## Pb₂MnWO₆ (space group #12), moments aligned in the same direction
GGA-PBEsol results
unit-cell parameter a: 9.753 Å
length of lattice vector b: 5.658 Å
c-axis lattice parameter: 5.775 Å
mass per unit volume: 9.607 g/cm^3
mean nearest-neighbor separation: 2.078 Å

## HfCuGa$_2$ (space group Cmcm, no. 63), 4 GPa
r²SCAN results
unit-cell parameter a: 3.947 Å
length of lattice vector b: 9.774 Å
c-axis lattice parameter: 6.301 Å
mass per unit volume: 10.42 g/cm^3
mean nearest-neighbor separation: 2.559 Å
d$_{min}$(Ga–first shell): 2.484 Å

## WRu$_2$Ni$_3$Al$_4$ (space group P4mm, no. 99), ε_[110] = +1%, uniaxial
r²SCAN results
unit-cell parameter a: 2.946 Å
c-axis lattice parameter: 14.71 Å
mass per unit volume: 8.719 g/cm^3
mean nearest-neighbor separation: 2.517 Å
d$_{min}$(Ni–first shell): 2.465 Å
distance from Ni to its farthest first-shell neighbor: 2.946 Å

## MnRhCoGe (space group F-43m)
GGA-PBEsol results
unit-cell parameter a: 5.848 Å
mass per unit volume: 9.611 g/cm^3
mean nearest-neighbor separation: 2.532 Å
d$_{min}$(Ge–first shell): 2.532 Å
distance from Ge to its farthest first-shell neighbor: 2.532 Å
measured: a = 5.89 Å (LiMgPdSn-type (Y-type) cubic Heusler, 300 K, powder XRD)

## WTa$_2$S$_4$Se$_2$ (space group P-6m2, no. 187), (0001) plane strained biaxially by -1.5%
r2SCAN+D3(BJ) results
unit-cell parameter a: 3.265 Å
c-axis lattice parameter: 19.29 Å
mass per unit volume: 7.760 g/cm^3
mean nearest-neighbor separation: 2.476 Å
d$_{min}$(Ta–first shell): 2.451 Å
distance from Ta to its farthest first-shell neighbor: 2.455 Å

## SnPSe (space group Pnna, no. 52), (001) plane strained biaxially by -1%
r2SCAN+rVV10 results
unit-cell parameter a: 5.258 Å
length of lattice vector b: 10.50 Å
c-axis lattice parameter: 11.95 Å
mass per unit volume: 4.606 g/cm^3
mean nearest-neighbor separation: 2.420 Å
d$_{min}$(Sn–first shell): 2.529 Å

## TaPtSi (space group Pnma), -0.75% biaxial strain in the (001) plane
r²SCAN results
unit-cell parameter a: 6.386 Å
length of lattice vector b: 3.773 Å
c-axis lattice parameter: 7.456 Å
mass per unit volume: 14.94 g/cm^3
mean nearest-neighbor separation: 2.474 Å
d$_{min}$(Pt–first shell): 2.383 Å
measured: TaPtSi (Pnma): a = 6.399, b = 3.815, c = 7.367 Å (powder XRD, on the paper's own axes)

## Sc2ZnSb4 (space group P-4m2)
r²SCAN results
unit-cell parameter a: 4.177 Å
c-axis lattice parameter: 9.770 Å
mass per unit volume: 6.258 g/cm^3
mean nearest-neighbor separation: 2.860 Å
d$_{min}$(Sb–first shell): 2.643 Å
distance from Sb to its farthest first-shell neighbor: 3.144 Å

## RuCoAl (space group Cmcm, no. 63)
GGA-PBEsol results
unit-cell parameter a: 4.176 Å
length of lattice vector b: 8.473 Å
c-axis lattice parameter: 4.241 Å
mass per unit volume: 8.277 g/cm^3
mean nearest-neighbor separation: 2.450 Å

## In$_5$GaAs$_3$Sb$_3$ (space group Pmm2, no. 25)
r²SCAN results
unit-cell parameter a: 4.424 Å
length of lattice vector b: 4.436 Å
c-axis lattice parameter: 18.80 Å
mass per unit volume: 5.552 g/cm^3
mean nearest-neighbor separation: 2.684 Å

## InSc4N5 (space group I4/m), -1.5% biaxial strain in the (001) plane
r²SCAN results
unit-cell parameter a: 7.080 Å
c-axis lattice parameter: 4.582 Å
mass per unit volume: 5.273 g/cm^3
mean nearest-neighbor separation: 2.193 Å
d$_{min}$(In–first shell): 2.291 Å
distance from In to its farthest first-shell neighbor: 2.305 Å

## Mg$_4$TiSnO$_8$ (space group P-1, no. 2)
r²SCAN results
unit-cell parameter a: 5.695 Å
length of lattice vector b: 6.004 Å
c-axis lattice parameter: 6.004 Å
mass per unit volume: 3.837 g/cm^3
mean nearest-neighbor separation: 1.957 Å
d$_{min}$(O–first shell): 1.943 Å